Simulation summary

TiSi (titanium silicide) [Cmmm], uniaxial strain ∥ [001]: -1.2% by r²SCAN → calculated energy band gap 0.0 eV; vs experiment: unstrained TiSi (Pnma): band gap 0 eV (metallic, no gap)
GaInO3 (gallium indium oxide) [R32], +1.5% axial strain along [0001] at fixed cross-section by GGA-PBEsol → calculated energy band gap 1.5 eV; vs experiment: unstrained GaInO3 (β-Ga2O3 type, C2/m): band gap 3.3 eV (approximate)
LaAlO3 [Imma], at 4.5 GPa by GGA-PBEsol → calculated energy band gap 3.7 eV; vs experiment: LaAlO3 (perovskite) at ambient pressure: band gap 5.6 eV (d-state bandgap)
WMoN2 (tungsten molybdenum nitride) [Amm2] by GGA-PBE → calculated energy band gap 0.0 eV
ZnAs [Pbca], -1.2% uniaxial strain along [010] by GGA-PBE (remark: doubtful: the k-points may have missed a band edge, or a crossing of bands) → calculated energy band gap 0.4 eV; vs experiment: unstrained ZnAs (Pbca): band gap 0.9 eV (diffuse reflectance)
CdZnS2 (cadmium zinc sulfide) [P3m1], (0001) biaxial strain, ε = -4.5% by r²SCAN → calculated energy band gap 1.5 eV
Cu2ZnSnSe4 (copper zinc tin selenide) [I-42m], uniaxial strain ∥ [001]: -3% by HSEsol → calculated energy band gap 0.4 eV; vs experiment: unstrained Cu2ZnSnSe4 (I-4): band gap 1.0 eV
Al3In5P7As [Cm], (001) biaxial strain, ε = -1.5% by PBE0@PBE → calculated energy band gap 2.7 eV
intermetallic HgTiPt2 [Fm-3m] by GGA-PBE → calculated energy band gap 0.0 eV
RuTa2NbO8 [Cmmm] by GGA-PBE → calculated energy band gap 0.0 eV
SnSi4C5 [I-4m2], (001) in-plane biaxial strain of +1.5%, no out-of-plane cell relaxation by PBE0 → calculated energy band gap 2.7 eV
NaCuS (sodium copper sulfide) [P4/nmm], (001) biaxial strain, ε = +2% by LDA → calculated energy band gap 0.4 eV